- TiZn2Si [No. 123]: HSE06 volume 14 Å³ per atom
- Sn3S2Se4 [No. 164], +4.5% (0001) biaxial strain: LDA (remark: doubtful: it relaxed to a cell whose proportions differ from the given one's by over 8%) volume 24 Å³ per atom
- GaAl6BN8 [F-43m]: PBEsol volume 10 Å³ per atom
- CaSn2 [No. 164]: r2SCAN volume 30 Å³ per atom
- Mg2Zn3S3Se2 [R3m]: PET-OMat-S (machine-learned potential) volume 23 Å³ per atom
- V6CuPd [Pm-3]: SCAN volume 13 Å³ per atom
- NiP2 [P21/c]: PET-OMAD-S (machine-learned potential) volume 14 Å³ per atom [experiment: NiP2 (C2/c): volume 14.59 Å³/atom (diffraction)]
- RbK3Zn2Se4 [Cm]: r²SCAN+rVV10+SOC volume 29 Å³ per atom